Calculated properties

Crystal; Space group; Case; Theory; Remark; Result; measured
monoclinic CoGePt₃Si₃; No. 6; under biaxial strain of -1% in the (001) plane; r2SCAN meta-GGA; -; "longest distance from Si to its first shell of neighbours 2.729 Å; strain normal to the (001) plane 0.966 %"; -
tetragonal Ge₃Nb₅; -; -; DFT (PBE); -; "lattice constant a 6.707 Å; lattice constant c 12.07 Å; density 8.349 g/cm³; mean distance to the nearest neighbour 2.642 Å"; a = 10.165, c = 5.135 Å (tetragonal, X-ray diffraction), density = 8.55 g/cm³ (W5Si3 type, X-ray density)
orthorhombic BeCdF₄; No. 65; -; mBJ; -; mean electron effective mass 0.70 m_e; -
cubic ordered InAs₀.₂₅P₀.₇₅; No. 215; -; SevenNet-0 (machine-learned potential); -; formation energy -0.22 eV/atom; -
tetragonal BCu₂KN₂; No. 139; -; DFT (PBEsol); -; formation energy 0.02 eV/atom; -
w-AlN; -; -0.5% axial strain in the [0001] direction; DFT (PBEsol); -; "hole mass (harmonic mean over directions) 0.655 m_e; energy relative to the unstrained cell 0.266 meV/atom; uniaxial stress, positive in tension -1.538 GPa"; -
CaTi2PAs; P3m1; at 4 GPa; r2SCAN meta-GGA; -; density of states within about 0.2 eV of the Fermi level 1.052 states/eV per atom; -
orthorhombic As₂CuP₂Pd₅; No. 42; under biaxial strain of +2.4% in the (010) plane; DFT (PBEsol); -; "lattice constant a 7.867 Å; lattice constant b 7.948 Å; lattice constant c 11.26 Å; density 7.618 g/cm³; mean distance to the nearest neighbour 2.384 Å; shortest distance from Cu to its first shell of neighbours 2.346 Å"; -
Heusler MnRh2Sn; Fm-3m; -; DFT (PBE); -; "lattice constant a 6.292 Å; density 10.12 g/cm³; mean distance to the nearest neighbour 2.724 Å"; a = 6.242 Å (diffraction)
tetragonal N₃Sc₂Y; No. 139; -; r2SCAN meta-GGA; -; volume 12.6 Å³/atom; -
orthorhombic CuOSeSr; No. 63; -; MACE-MPA-0 (machine-learned potential); -; "shear modulus (Hill average) 26.42 GPa; Young's modulus (Hill average) 68.01 GPa"; -
tetragonal ordered Cd₀.₅Hg₀.₅Se; No. 115; -; Stillinger-Weber (force field); -; volume 27.9 Å³/atom; -
cubic CsO₆Os₂; No. 227; P = 9 GPa; r2SCAN+D3(BJ)+SOC; -; density of states within about 0.4 eV of the Fermi level 0.531 states/eV per atom; -
tetragonal AlInN₁₀Sc₈; No. 83; strained +3% in shear between [110] and [001]; PET-OMat-S (machine-learned potential); -; "energy relative to the unstrained cell 4.847 meV/atom; shear stress 4.545 GPa"; -
trigonal As₂Ge₂Te₅; No. 164; under biaxial strain of -1.2% in the (0001) plane; rVV10; without LO-TO splitting; highest zone-center phonon frequency 181 cm-1; -
trigonal Al₂C₄Nb₃Ti₃; No. 156; -; DFT (PBEsol); -; volume 12.7 Å³/atom; -
monoclinic Al₂AsGa₂P₃; No. 6; +0.8% axial strain in the [100] direction; GFN1-xTB (tight binding); -; volume 22.2 Å³/atom; -
orthorhombic ordered PbS₀.₅Se₀.₅; No. 38; -; DFT-LDA; doubtful; mean electron effective mass 0.12 m_e; -
Heusler Ga₂LiRh; -; -; DFT-LDA; -; "elastic constant C44 89.89 GPa; Poisson's ratio (Hill average) 0.357"; -
tetragonal Cu₃Li; No. 139; under biaxial strain of -0.5% in the (110) plane; DFT (PBE); -; volume 12.2 Å³/atom; -
LaY; P-6m2; +3.6% biaxial strain in the (0001) plane, other dimensions held; DFT (PBEsol); -; "density of states within about 0.2 eV of the Fermi level 2.006 states/eV per atom; mean Fermi velocity 2.599 10⁵ m/s; mean in-plane stress, positive in tension 2.433 GPa"; -
trigonal Al₂LuO₆Y; No. 164; -; DFT (PBE); -; mean electron effective mass 0.39 m_e; -
tetragonal HfO₂; -; -; SCAN; -; formation energy -3.88 eV/atom; HfO2 (phase not stated): formation enthalpy = -1113.7 kJ/mol
GeSi7; Amm2; +0.5% uniaxial strain along [001]; GFN1-xTB (tight binding); -; calculated band gap 0.24 eV; -